## cubic Cr2HgS4 (No. 227)
vdW-DF3-opt2 results
enthalpy of formation: -0.61 eV/atom

## zinc blende GaP
optB88-vdW results
bulk modulus: 76 GPa
measured: bulk modulus 88 GPa (zincblende)

## CrP4 (C2/c)
DFT-PBE results
volume per atom: 15.0 A^3/atom

## KEuPSe4 (P21/m)
optB88-vdW results
spin moment at the Eu site: 6.75 μ_B

## orthorhombic TiOCl (No. 59)
DFT (r2SCAN) results
bulk modulus: 30 GPa
measured: bulk modulus 31 GPa (orthorhombic layered oxyhalide, ambient-pressure phase, 300 K, synchrotron x-ray powder diffraction)

## ZnCo2O4 (Fd-3m)
revPBE results
remark: the highest of several
LO(Γ) frequency: 614 cm⁻¹

## monoclinic Ca4PrO10B3 (No. 8)
HSE06+D3 results
enthalpy of formation: -3.14 eV/atom

## orthorhombic GaGd4SbS9 (No. 41)
r2SCANh results
spin moment at the Gd site: 7.00 μ_B

## BaFe2Se3 (Pnma)
MS2 results
lattice parameter a: 12.078 Å
cell parameter along the b axis: 5.313 Å
unit-cell parameter c: 9.319 Å
measured: a = 11.932, b = 5.437, c = 9.165 Å (300 K, neutron powder diffraction, on the paper's own axes)

## chalcopyrite SnZnAs2 (No. 122)
DFT (r2SCAN) results
lattice parameter a: 5.864 Å
unit-cell parameter c: 11.765 Å
measured: a = 5.851, c = 11.704 Å (chalcopyrite, 298 K)

## orthorhombic Cu3BiS3 (No. 19)
DFT-PBEsol results
remark: it relaxed far from the starting structure
volume per atom: 17.6 A^3/atom
measured: volume 19.26 Å³/atom (diffraction)

## scheelite LuLiF4
vdW-DF2 results
single-crystal elastic constant C33: 157 GPa
single-crystal elastic constant C44: 38.6 GPa
single-crystal elastic constant C66: 26.2 GPa

## tetragonal TbPO4
DFT-PBEsol results
remark: of the electrons alone, at long wavelengths
optical refractive index: 1.83
birefringence: 0.111
measured: refractive index 1.677 (at 589 nm, in the basal plane)

## zinc blende AlP (No. 216)
BLYP results
remark: without LO-TO splitting
highest Γ-point phonon frequency: 413 cm⁻¹
measured: zone-centre TO phonon 54.6 meV, or 440 cm⁻¹ (300 K)

## cubic BiNaCs2Cl6 (No. 225)
HSE06+D3 results
theoretical minimum direct band gap: 4.89 eV

## shcherbinaite (V2O5), r2SCAN+rVV10 optimized structure
B3LYP results
theoretical minimum direct band gap: 3.89 eV
measured: smallest direct gap 2.3 eV (powder, diffuse reflectance)